First-principles data

We ran DFT-r2SCAN on a MgTiCuIn(110) slab (P4mm) (4.3 Å film) and found that its specific surface energy is 1.13 J m-2.
When IrCo2 (P-3m1) is calculated with HISS (remark: not the ground state), the density of electronic states g(E) within roughly 0.4 eV on either side of the Fermi level is 0.307 states/eV per atom, the spin polarization around the Fermi energy is -1.34 % and the largest on-site spin moment is 2.518 μB.
When neutral Ni on the Al site (NiAl) (next to 6 Ni) in Zr2PdNi3Al2 (P3m1) (32-atom cell, from the pure elements) is calculated with DFT-r2SCAN, the defect formation enthalpy ΔHf is 1.56 eV.
We ran MACE-MPA-0 (machine-learned potential) on TeSeO4 (C2221) and found that its atomic volume is 15.9 Å³/atom. Measurements on TeSeO4 (P1) find a volume of 15.14 Å³/atom (diffraction).
When Pb substituting for In in In2HfSiO7 (Cm) (1 in 6) is calculated with PET-OMat-S (machine-learned potential), the substitution energy is 1.88 eV.
When Sc-site Hf (HfSc) (site 2 of 2) in Sc6GeSe2S3 (C2/m) (1 in 18) is calculated with DFT-PBEsol, the density of electronic states g(E) within roughly 0.4 eV on either side of the Fermi level is 0.434 states/eV per atom.
When O-site N (NO) (site 1 of 3) in Ba3WO6 (P21/c) (8.33% N) is calculated with LAK, the total spin moment per cell is 1 μB and the largest on-site spin moment is 0.581 μB.
We ran DFT-HSE06 on a (0001) slab of Zr3In (about 10 Å thick, with Pb for the outermost In) and found that its E_vac − EF is 4.08 eV.
When the (001) surface of Zr2NiCu (P21/m) (5.9 Å film) is calculated with DFT-r2SCAN, the density of electronic states g(E) within roughly 0.2 eV on either side of the Fermi level is 1.010 states/eV per atom.
We ran DFT-PBEsol on the (10-10) surface of MgIn2P2 (P63/mmc) (6.8 Å film) and found that its specific surface energy is 1.14 J m-2.
When neutral Mg on the Cd site (MgCd) in ordered Mg0.5Cd0.5Te (Pmn21) (32-atom cell, from the pure elements) is calculated with DFT-HSE06 (remark: doubtful: it includes the strain energy of another functional's geometry), the defect formation enthalpy ΔHf is -0.89 eV.
When ThOs2 (Fd-3m) is calculated with vdW-DF-cx, the density of electronic states g(E) within roughly 0.4 eV on either side of the Fermi level is 0.977 states/eV per atom.
We ran DFT (LDA) on Sn-site Ga (Ga_{Sn}) (6-fold site) in YV6Sn6 (P6/mmm) (1 in 18) and found that its density of electronic states g(E) within roughly 0.4 eV on either side of the Fermi level is 0.694 states/eV per atom.
When Co2Sb3 (R-3c) is calculated with v2-sregTM, the density of electronic states g(E) within roughly 0.2 eV on either side of the Fermi level is 0.804 states/eV per atom.
We ran PET-OMat-S (machine-learned potential) on a CoPd4Ni3(11-20) slab (P3m1) (5.3 Å film) and found that its specific surface energy is 1.68 J m-2.
We ran DFT-PBEsol on a BaCuSe2(001) slab (P4/nmm) (9.4 Å film) and found that its specific surface energy is 0.27 J m-2.